First-principles data

HSE06@PBE gives fluorite CdF2 in Fm-3m (+2.4% biaxial strain in the (111) plane) a theoretical E$_{g}$ of 4.87 eV. In experiments on unstrained CdF2 (Fm-3m), the band gap is 8.0 eV (approximate).

HSE06 predicts that NbP in I41md (-3% biaxial strain in the (001) plane) has a theoretical E$_{g}$ of 0.00 eV. Experiment gives unstrained NbP (I41md) a band gap of 0 eV (a metal, no gap).

PBEsol gives tetragonal O6 Pb1 Sr2 Ti1 in I4/m, no. 87 a theoretical E$_{g}$ of 1.70 eV.

HSE03 gives trigonal Ge1 Sn1 in P3m1, no. 156 (+2% biaxial (0001) strain at constant perpendicular cell length) a theoretical E$_{g}$ of 0.00 eV.

MS2 predicts that Ge3SSeTe in P3m1 has a theoretical E$_{g}$ of 0.47 eV.

PBE0@PBE predicts that Zn2SSe in R3m has a theoretical E$_{g}$ of 3.31 eV.

HSE06@PBE gives monoclinic Cd2 S1 Se1 in Pm, no. 6 (-1% strain applied along the [100] axis) a theoretical E$_{g}$ of 1.62 eV.

PBEsol gives hexagonal Ge1 Sn1 V6 in P-6m2, no. 187 a theoretical E$_{g}$ of 0.00 eV.

PW91 gives L12 AuCu$_{3}$ (at 16 gigapascals) a theoretical E$_{g}$ of 0.00 eV. When AuCu3 (Pm-3m) at ambient pressure is measured, the band gap is 0 eV (a metal, no gap).

PBE gives a free-standing 2D crystal of gallium(II) sulfide a theoretical E$_{g}$ of 2.41 eV.

PBE0 gives Ga3PAs2 in P3m1 a theoretical E$_{g}$ of 2.08 eV.

PBE predicts that orthorhombic Ga1 Sb1 Te3 in Immm, no. 71 (at 4 gigapascals) has a theoretical E$_{g}$ of 0.00 eV.

HSE06@PBE gives hexagonal cesium magnesium bromide in P6$_{3}$/mmc, no. 194 (fixed CsCdBr$_{3}$ cell) a theoretical E$_{g}$ of 5.27 eV.

r2SCAN+D3(BJ) predicts that cubic ruthenium tetroxide ((111) biaxial strain, ε = +1.2%) has a theoretical E$_{g}$ of 2.61 eV.

PBEsol gives PdPtSbPb in P3m1 a theoretical E$_{g}$ of 0.00 eV.

PBEsol+D3 predicts that orthorhombic Al1 Ga3 P2 Sb2 in Amm2, no. 38 (fixed Ga$_{3}$AlP$_{2}$As$_{2}$ cell) has a theoretical E$_{g}$ of 0.39 eV.